ordered Sn0.5Si0.5 (F-43m, no. 216) by DFT-PBEsol → bulk modulus B 61 GPa
YCoGa5 (P4/mmm, no. 123) by DFT-PBEsol → near-Fermi-level density of states (DOS, window half-width ≈ 0.4 eV) 0.345 states/eV per atom
RuAl2(1 0 0) (I4/mmm, no. 139), 4.7 Å film by DFT-PBEsol → calculated VBM–CBM gap 0.00 eV [expt.: bulk RuAl2 (Fddd): band gap 0.3 eV (polycrystal, 95% dense, Arrhenius fit of resistivity above 500 K)]
Ta2Si3C5 (Cm, no. 8), P_C center (site 2 of 5), 1 in 15 by DFT-PBE → energy of substitution -0.56 eV
ordered Ga0.8Al0.2Sb(11-20) (R3m, no. 160), 8.7 Å film by r2SCAN+D4 → calculated direct band gap 1.275 eV [expt.: Ga0.8Al0.2Sb (alloy, F-43m): band gap 0.94 eV (300 K, cast ingot, p-type 8.6e17 to 2.8e18 cm-3, optical)]
MgSiO3(0 0 1) (C2/m, no. 12), 22.1 Å film by revPBE → calculated VBM–CBM gap 2.90 eV [expt.: bulk MgSiO3 (enstatite, Pbca): band gap 8.8 eV (300 K, normal-incidence specular reflectance)]
BaH2 (Fm-3m, no. 225) by HSE06@PBE → calculated widest gap in the density of states around E_F 2.171 eV, calculated HOMO-LUMO energy gap ΔE_HL 2.171 eV
ordered In0.5Ga0.5P (P3m1, no. 156) by DFT-r2SCAN → ΔH_f -0.40 eV per atom
ordered In0.25Al0.75As0.25Sb0.75 (R3m, no. 160), Zn_In center, 1 in 4 by DFT-r2SCAN → calculated widest gap in the density of states around E_F 0.224 eV, calculated HOMO-LUMO energy gap ΔE_HL 0.000 eV
ordered Ga0.5Al0.5As0.75P0.25 (Fmm2, no. 42) by GFN1-xTB (tight binding) → bulk modulus B 64 GPa
Cd2ZnS3 (P3m1), (11-20) surface, 6.1 Å film by PBE+D3(BJ) → IP 5.96 eV
FeCrSi2(0 0 1) (P2_1, no. 4), 13.5 Å film by DFT-PBE (remark: doubtful: it includes the strain energy of another functional's geometry) → surface energy σ 2.71 J/m2
TiSn2S2Se4 (P3m1, no. 156) by PBE+D3(BJ) → length of lattice vector a 3.671 Å, c-axis lattice parameter 17.69 Å
half-Heusler NbRuSb (F-43m, no. 216) by DFT-r2SCAN → length of lattice vector a 6.162 Å, D_calc 8.965 g cm⁻³, average distance from each atom to its closest neighbor 2.668 Å, minimum nearest-neighbour distance 2.668 Å [expt.: a = 6.137 Å (experimental value quoted from Evers et al.)]
InSb3Te6 (R3m, no. 160), Cl_Te center (site 2 of 6), 1 in 24 by r2SCAN+D3(BJ) (remark: doubtful) → near-Fermi-level density of states (DOS, window half-width ≈ 0.4 eV) 0.176 states/eV per atom
Zr4CN3 (C2/m), neutral C-on-N antisite (site 2 of 2), 32-atom cell by DFT-r2SCAN → near-Fermi-level density of states (DOS, window half-width ≈ 0.4 eV) 0.267 states/eV per atom
ordered Cd0.5Hg0.5Te (R3m, no. 160), Te_Hg (q = 0) center, 28-atom cell by DFT-PBEsol → average outward displacement of the defect's nearest neighbors 0.158 Å, displacement d_max of the most displaced host atom 0.281 Å
Al (I4/mmm, no. 139), Ag_Al center, 1 in 36 by DFT-PBE → near-Fermi-level density of states (DOS, window half-width ≈ 0.4 eV) 0.396 states/eV per atom
tetragonal GeO2(1 1 0), 6.3 Å film by DFT-r2SCAN → surface energy σ 0.95 J/m2
Al5PAs3Sb (Imm2), (010) surface, 6.1 Å film by DFT-PBE → surface energy σ 0.72 J/m2
TiSi(0 1 0) (Cmmm, no. 65), 6.3 Å film by DFT-r2SCAN → surface energy σ 1.16 J/m2
In3AlGa2N6 (P31m) by rSCAN → calculated VBM–CBM gap 0.96 eV
RbMo3Te3(0001) (P6_3/m, no. 176), 4.6 Å film by DFT-PBE → electron affinity χ 4.28 eV
Al2O3(11-20) (R3m, no. 160), 7.5 Å film by MACE-MPA-0 (machine-learned potential) → surface energy σ 1.42 J/m2 [expt.: Al2O3 (phase not stated): mean surface energy 0.905 J/m² (face)]